Calculated properties

Within PBE, Ca₂PbSnO₆ (C2/m, #12) is found to have a crystal density of 6.038 g/cm^3, an avg. NN distance r_NN of 2.150 Å, an a-axis lattice constant of 9.996 Å, a b-axis lattice constant of 5.830 Å, a unit cell dimension c of 5.754 Å and a β (conventional cell) of 124.6 degrees. Within PBE+D3(BJ), PbSiAs₂ (R3m, #160) is found to have a crystal density of 5.692 g/cm^3, an avg. NN distance r_NN of 2.461 Å, an a-axis lattice constant of 3.866 Å, a unit cell dimension c of 26.04 Å and a ⟨d⟩ from the Si site to its 4 NNs of 2.426 Å. Within PBEsol, CoNi₃Cu₂Sn₆ (P-3m1, #164) is found to have a crystal density of 8.671 g/cm^3, an avg. NN distance r_NN of 2.540 Å, an a-axis lattice constant of 3.978 Å, a unit cell dimension c of 15.01 Å and a ⟨d⟩ from the Ni site to its 8 NNs of 2.573 Å. AlSb (R-3m) (at 4 GPa) was studied in r2SCAN, where its crystal density equals 5.808 g/cm^3 and its volume change equals -5.842 %. Experimentally, AlSb (cubic, F-43m) at ambient pressure has a density of 4.26 g/cm³ (298 K). Within PBEsol, B2 TiAu is found to have a crystal density of 12.11 g/cm^3, an avg. NN distance r_NN of 2.794 Å, an a-axis lattice constant of 3.226 Å and a ⟨d⟩ from the Au site to its 8 NNs of 2.794 Å. As measured, it has a = 3.254 Å (diffraction). Within PBE, NbAl2 (Fm-3m) is found to have a crystal density of 4.002 g/cm^3, an avg. NN distance r_NN of 2.705 Å, an a-axis lattice constant of 6.247 Å and a ⟨d⟩ from the Nb site to its 8 NNs of 2.705 Å. Within PBEsol, Ba₂CaTi₃O₉ (P4/mmm, #123) is found to have a crystal density of 5.503 g/cm^3, an avg. NN distance r_NN of 2.110 Å, an a-axis lattice constant of 3.929 Å, a unit cell dimension c of 11.77 Å and a ⟨d⟩ from the Ca site to its 12 NNs of 2.720 Å. Within PBE+D3(BJ), ReSeTe (P3m1, #156) is found to have a crystal density of 10.28 g/cm^3, an avg. NN distance r_NN of 2.596 Å, an a-axis lattice constant of 3.339 Å, a unit cell dimension c of 26.29 Å and a ⟨d⟩ from the Re site to its 6 NNs of 2.616 Å. Within PBE, HfNi₅ (F-43m, #216) ([110] axis strained uniaxially by +1.5%) is found to have a crystal density of 10.47 g/cm^3, an avg. NN distance r_NN of 2.479 Å, a min. Ni–1NN distance of 2.341 Å, a longest Ni–neighbour distance in the first coordination sphere of 2.914 Å and a mean strain normal to the load axis of -0.428 %. GeSb2Te4 (R3m) was studied in rVV10, where its crystal density equals 5.986 g/cm^3, its avg. NN distance r_NN equals 3.028 Å, its a-axis lattice constant equals 4.353 Å, its unit cell dimension c equals 41.92 Å and its mean radius of the first coordination shell around the tellurium site equals 3.093 Å. Experiment gives GeSb2Te4 (stable, layered, R-3m) a density of 6.467 g/cm³ (calculated from lattice parameters). Within PBE, YAlN₂ (P4/mmm, #123) is found to have a crystal density of 4.878 g/cm^3, an avg. NN distance r_NN of 2.294 Å, an a-axis lattice constant of 3.267 Å, a unit cell dimension c of 4.589 Å and a ⟨d⟩ from the Al site to its 6 NNs of 2.305 Å. Sn2STe (Pm) was studied in PBE, where its crystal density equals 5.247 g/cm^3, its avg. NN distance r_NN equals 2.794 Å, its a-axis lattice constant equals 4.591 Å, its b-axis lattice constant equals 4.305 Å, its unit cell dimension c equals 6.398 Å and its β (conventional cell) equals 96.34 degrees. WPb2 (P6222) was studied in PBEsol, where its crystal density equals 15.28 g/cm^3, its avg. NN distance r_NN equals 2.958 Å, its a-axis lattice constant equals 5.460 Å, its unit cell dimension c equals 7.554 Å and its ⟨d⟩ from the Pb site to its 10 NNs equals 3.082 Å. Within PBE, MgCu₂ (I4/mmm, #139) ([100] axis strained uniaxially by -3%) is found to have a crystal density of 5.810 g/cm^3, an avg. NN distance r_NN of 2.604 Å, a min. Cu–1NN distance of 2.542 Å and a mean strain normal to the load axis of 1.602 %. When unstrained MgCu2 (phase not stated) is measured, the density is 5.8317 g/cm³ (single crystal, 80 K). InAl₂P₃ (Cmc2₁, #36) was studied in PBE, where its crystal density equals 3.221 g/cm^3, its avg. NN distance r_NN equals 2.411 Å, its a-axis lattice constant equals 11.95 Å, its b-axis lattice constant equals 6.903 Å, its unit cell dimension c equals 6.542 Å and its mean radius of the first coordination shell around the phosphorus site equals 2.385 Å. ordered ScIn₀.₅Ga₀.₅Se₃ (R3, #146) was studied in PBE, where its crystal density equals 5.046 g/cm^3, its avg. NN distance r_NN equals 2.660 Å, its a-axis lattice constant equals 6.816 Å, its unit cell dimension c equals 18.36 Å and its ⟨d⟩ from the Se site to its 4 NNs equals 2.723 Å. Within r2SCAN, Ca2ZrSnO6 (Fm-3m) is found to have a crystal density of 4.764 g/cm^3, an avg. NN distance r_NN of 2.193 Å, an a-axis lattice constant of 8.135 Å and a ⟨d⟩ from the Ca site to its 12 NNs of 2.876 Å. Within r2SCAN, Co₉S₈ (nonacobalt octasulfide) (Fm-3m, #225) ([001] axis strained uniaxially by -2%) is found to have a crystal density of 5.751 g/cm^3, an avg. NN distance r_NN of 2.118 Å, a min. Co–1NN distance of 2.073 Å, a longest Co–neighbour distance in the first coordination sphere of 2.460 Å and a mean strain normal to the load axis of 0.559 %. As measured, unstrained Co9S8 (Fm-3m) has a density of 5.321 g/cm³ (pycnometry). Nb₃Co₃GeSi₂ (P-6, #174) was studied in LDA, where its crystal density equals 8.268 g/cm^3, its avg. NN distance r_NN equals 2.415 Å, its a-axis lattice constant equals 6.130 Å, its unit cell dimension c equals 3.606 Å and its ⟨d⟩ from the Nb site to its 15 NNs equals 2.840 Å. ordered Mg₀.₅Zn₀.₅S₀.₅Se₀.₅ (P3m1, #156) was studied in PBE, where its crystal density equals 3.569 g/cm^3, its avg. NN distance r_NN equals 2.445 Å, its a-axis lattice constant equals 4.035 Å, its unit cell dimension c equals 19.87 Å and its ⟨d⟩ from the Mg site to its 4 NNs equals 2.508 Å. Within PBEsol, ordered GaSn₀.₇₅Si₀.₂₅ (I-42m, #121) is found to have a crystal density of 6.516 g/cm^3, an avg. NN distance r_NN of 2.644 Å, an a-axis lattice constant of 7.529 Å, a unit cell dimension c of 5.963 Å and a ⟨d⟩ from the Si site to its 10 NNs of 3.100 Å. Sc (scandium) (P6/mmm, #191) was studied in PBEsol, where its crystal density equals 3.182 g/cm^3, its avg. NN distance r_NN equals 3.006 Å, its a-axis lattice constant equals 5.044 Å, its unit cell dimension c equals 3.195 Å and its d_min(Sc–any atom) equals 2.912 Å. When Sc (hexagonal close packed, P63/mmc) is measured, the density is 2.989 g/cm³ (298 K). Hg₂GeSe₄ (I-4, #82) was studied in LDA, where its crystal density equals 7.470 g/cm^3, its avg. NN distance r_NN equals 2.454 Å, its a-axis lattice constant equals 5.626 Å, its unit cell dimension c equals 11.09 Å and its ⟨d⟩ from the Ge site to its 4 NNs equals 2.377 Å. In the lab, it shows a density of 7.179 g/cm³ (tetragonal, low-temperature modification, calculated from X-ray cell) and a = 5.674, c = 11.249 Å (150 K, diffraction). Within PBEsol, CrTaN₂ (P4/mmm, #123) is found to have a crystal density of 11.20 g/cm^3, an avg. NN distance r_NN of 2.109 Å, an a-axis lattice constant of 3.029 Å, a unit cell dimension c of 4.219 Å and a ⟨d⟩ from the Ta site to its 6 NNs of 2.131 Å.